Calculated properties

Crystal & Symmetry & System & expt. & Method & Remark & Average volume per atom [A^3/atom] \\
\hline
GeSn5C2 & R3m & - & - & PBEsol & - & 22 \\
rhombohedral HgZn₃S₃Te & R3m & -1.6% uniaxial strain along [1-100] & - & Stillinger-Weber (force field) & - & 23 \\
tetragonal PbAgO₂ & P4/mmm & - & - & HSE06 & - & 15 \\
rock-salt ZnO & Fm-3m & +1.5% biaxial strain in the (110) plane & unstrained ZnO (P63mc): volume = 11.80 Å³/atom (diffraction) & PBEsol & - & 10 \\
rhombohedral Nb₃V₃AlSn & R3 & - & - & HSE06 & - & 16 \\
Mo3Rh & Fm-3m & - & - & BEEF-vdW & - & 16 \\
orthorhombic HfZrNiSi₃ & Amm2 & - & - & r2SCAN & - & 16 \\
rhombohedral Mg₂HgZn₂Te₅ & R3m & at 2 GPa & - & LDA & - & 30 \\
trigonal NbTi₃Sb₂P₂ & P3m1 & -1.5% uniaxial strain along [0001] & - & PET-OMat-S (machine-learned potential) & - & 18 \\
tetragonal MgZnPb₂As₄ & I-4 & - & - & PET-OMat-S (machine-learned potential) & - & 29 \\
rhombohedral InGa₅Al₂P₈ & R3m & - & - & GFN1-xTB (tight binding) & - & 23 \\
orthorhombic LiSi₂Sb₃ & Imm2 & - & - & PBEsol & - & 27 \\
orthorhombic Ta₂NbCN₂ & Imm2 & - & - & N12 & - & 11 \\
monoclinic Ga₂SeS₄ & C2/m & - & - & r²SCAN+D3(BJ) & - & 22 \\
FePdPt2 & P4/mmm & - & - & PBEsol & - & 14 \\
tetragonal Cd₂GeO₄ & I-42m & - & Cd2GeO4 (Pnma): volume = 13.54 Å³/atom (diffraction) & r2SCAN & - & 16 \\
trigonal GaSbTeO₆ & P312 & - & - & HSE06 & - & 16 \\
hexagonal AuIn & P6₃/mmc & - & - & OFR2 & - & 22 \\
tetragonal LaPdGe₂Si & I4mm & +2% biaxial strain in the (100) plane & - & r2SCAN & - & 20 \\
PbS2 & Pnnm & - & - & PBEsol & - & 27 \\
rhombohedral CaCdO₂ & R-3m & - & - & r2SCAN & - & 13 \\
rock-salt GaN & Fm-3m & - & GaN (P63mc): volume = 11.52 Å³/atom (diffraction) & r2SCAN & - & 9 \\
In2Al2As3Bi & R3m & - & - & HSE06 & - & 28 \\
γ-GaSe & - & +1% uniaxial strain along [1-100] & unstrained GaSe (P63/mmc): volume = 24.13 Å³/atom (diffraction) & r²SCAN+D3(BJ) & - & 25 \\
trigonal LaPbSbO₆ & P312 & - & - & r2SCAN & - & 15 \\
cubic MgY₃C & Pm-3m & - & - & AM05 & - & 24 \\
rhombohedral Cu₃SbTe₃S & R3m & - & - & HSE06 & - & 26 \\
tetragonal Mo₂RuRh₃Si₂ & I4mm & -2.4% uniaxial strain along [110] & - & r2SCAN & - & 13 \\
tetragonal K₂HgSiSe₄ & I-42m & +2.4% uniaxial strain along [001] & - & PBEsol & - & 27 \\
trigonal PtPd₂ & P-3m1 & +2% biaxial strain in the (0001) plane & - & SevenNet-0 (machine-learned potential) & - & 16 \\
Ni3Ge & P63/mmc & - & - & HSE06 & - & 11 \\
orthorhombic Hf₂WTiSi₄ & Pmm2 & - & - & MACE-MPA-0 (machine-learned potential) & doubtful: it relaxed to a cell whose proportions differ from the given one's by over 8% & 17 \\